DFT results

Experimentally, MnTe (P63/mmc) has a band gap of 1.27 eV.
Q: What does DFT (r2SCAN) give for manganese monotelluride (Cmc21)?
A: The calculated band gap is 1.98 eV.

Task: estimate the DFT-PBEsol result for LaGa2Sb (P4/mmm) (remark: doubtful).
Answer: mean Fermi velocity 5.901 10⁵ m/s

Task: estimate the DFT (LDA) result for Cd3Mg3SeTe5 (P3m1).
Answer: hole mass (harmonic mean over directions) 0.280 m_e

Task: estimate the DFT (LDA) result for Ga2InAlO4F4 (Amm2).
Answer: energy of mixing from AlGa3O4F4 and AlIn3O4F4 in the P3m1 structure 23.06 meV/atom

Q: What does hybrid DFT (HSE06) give for LiAgGa2S4 (I-4) (on the lattice of LiAgGa2Se4)?
A: The calculated smallest direct gap is 2.652 eV.

Q: What does MACE-MPA-0 (machine-learned potential) give for Cu4PdSb (F-43m)?
A: The bulk modulus is 110 GPa.

Q: What does WC give for MoZn4 (Im-3m) (remark: without LO-TO splitting)?
A: The highest zone-center phonon frequency is 319 cm-1.

Q: What does DFT-PBEsol give for VBaN2 (P4/nmm)?
A: The density of states within about 0.2 eV of the Fermi level is 0.677 states/eV per atom.

Q: What does MACE-MPA-0 (machine-learned potential) give for PbAl2ZrO6 (P-3m1)?
A: The volume is 12.5 Å³/atom.

Q: What does MACE-MPA-0 (machine-learned potential) give for Ga2Au2MgBa (P-3m1)?
A: The lowest optical phonon at the zone centre (negative if imaginary) is 47.66 cm⁻¹.

Q: What does DFT (LDA) give for Al5In2As6P (R3m)?
A: The calculated band gap is 1.00 eV.

Q: What does rSCAN give for Al6AgTi (P4/mmm)?
A: The calculated band gap is 0.00 eV.

When unstrained AlAs (F-43m) is measured, the volume is 22.67 Å³/atom (diffraction).
Q: What does DFT (LDA) give for NiAs-type aluminium arsenide (P63/mmc) (+1.2% isotropic strain within the (0001) plane)?
A: The volume is 17.8 Å³/atom.

Task: estimate the LAK result for Ba2Sn3PbO6 (P1) (remark: doubtful: it includes the strain energy of another functional's geometry).
Answer: energy of mixing from BaSn2O3 and BaPb2O3 in the C2/c structure -6.519 meV/atom

Q: What does DFT (r2SCAN) give for SrNiCuGa (R3m)?
A: The volume is 20.0 Å³/atom.

Q: What does r2SCAN+rVV10 give for Sn2AgTe3 (Immm) (remark: doubtful: it includes the strain energy of another functional's geometry)?
A: The formation energy is -0.22 eV/atom.

Q: What does SCAN+rVV10 give for ordered Sn0.75Ge0.25Te (Pm-3m)?
A: The formation energy is -0.15 eV/atom.

Task: estimate the DD-r2SCANH+SOC result for Sr2Bi2O2S3 (C2/m).
Answer: calculated band gap 1.92 eV

Q: What does DFT-PBEsol give for AlScAg2O4 (P-6m2) ((2+2) SL)?
A: The shear modulus (Hill average) is 46.72 GPa, the Young's modulus (Hill average) is 126.9 GPa and the Poisson's ratio (Hill average) is 0.358.

Q: What does DFT (r2SCAN) give for ordered Mg0.25Cd0.75Te (Amm2)?
A: The volume is 34.9 Å³/atom.

Task: estimate the hybrid DFT (HSE06) result for Al4Cu2Rh (Cmmm).
Answer: calculated band gap 0.00 eV

Q: What does PET-OMat-S (machine-learned potential) give for OsPdAs (F-43m)?
A: The bulk modulus is 186 GPa.

Q: What does TM give for RhIr (R-3m)?
A: The density of states within about 0.2 eV of the Fermi level is 1.138 states/eV per atom and the mean Fermi velocity is 6.089 10⁵ m/s.

Q: What does r2SCAN+D3(BJ) give for BaSrTe2O8 (R-3)?
A: The volume is 16.7 Å³/atom.